Simulation summary

Task: estimate the r²SCAN+rVV10 result for Bi₂TeS₂ (R3m) (remark: the crystal is unstable).
Answer: exothermicity of the O₂ uptake reaction 4.16 eV per molecule

Q: What does r²SCAN give for K₂NaAlO₃(201) surface (Cmme)?
A: The surface energy per unit area is 0.8 J/m^2.

Task: estimate the r²SCAN+rVV10 result for YBr₂Cl (C2/m).
Answer: net magnetic moment μ 0.0 μ_B/atom

Q: What does r²SCAN give for CaNi₃ (R-3m)?
A: The E_form is -0.1 eV per atom.

Task: estimate the HSE06 result for RbNaS (P4/nmm).
Answer: computed min. direct gap 3.45 eV and computed SOC-corrected band gap 3.34 eV

Task: estimate the AFQMC on the volume (with the RPA's size correction) result for cubic SrSnO3 (Pm-3m).
Answer: AFQMC bulk modulus 168.9 GPa, AFQMC atomic volume 13.24 Å3/atom and volume correction ΔV/V from AFQMC -1.0 %
As measured, SrSnO3 (Pnma) has a volume of 13.13 Å³/atom (diffraction).

Q: What does r²SCAN give for ordered ZnSnAs₀.₅P₁.₅(100) surface (C2) (remark: may be polar)?
A: The surface energy per unit area is 1.0 J/m^2.

Q: What does r²SCAN give for Fe4Co8GaSi3 (Pm-3m)?
A: The G-modulus is 121 GPa and the elastic modulus (E) is 308 GPa.

Q: What does r²SCAN+D4 give for ZnC₅PO₃NH₆Cl₂ (P2₁/c)?
A: The density is 2.02 g cm⁻³ and the formation energy ΔE_cp relative to the most competing phases is 154 meV per atom.

Q: What does the RPA on formation and cohesion (on r²SCAN's orbitals) give for Pt3Ge (I4/mcm)?
A: The RPA energy of formation ΔE_f is -0.33 eV per atom and the cohesive energy E_coh from ACFDT-RPA is 5.48 eV per atom.

Q: What does r²SCAN give for Ba₂SrTeO₆ (C2/m)?
A: The net magnetic moment μ is 0.0 μ_B/atom.

Q: What does diffusion Monte Carlo on cohesion (with LDA's fixed nodes, against r²SCAN+rVV10) give for ScI₂Cl (C2/m)?
A: The ΔE_coh (DMC − DFT) is -0.15 eV per atom.

Q: What does r²SCAN give for Sc5Te3 (P63/mcm)?
A: The density is 5.54 g cm⁻³, the formation energy ΔE_cp relative to the most competing phases is 110 meV per atom, the energy of cohesion is 4.29 eV per atom and the electronic DOS g(E_F) is 0.55 per eV per atom.

Task: estimate the r²SCAN result for CuMn2O4 (I41/amd).
Answer: critical strain at the ideal tensile strength 16 % and [100] ideal tensile strength 15.9 GPa

Q: What does HSE06 give for Sc₄V₂O₉ (P-3c1)?
A: The K_HSE06 is 200.9 GPa, the shear modulus calculated with the HSE06 hybrid functional is 75 GPa and the HSE06 Young's modulus is 201 GPa.

Q: What does r²SCAN+rVV10 give for wurtsalt ZnZrN₂?
A: The E_form is -1.2 eV per atom.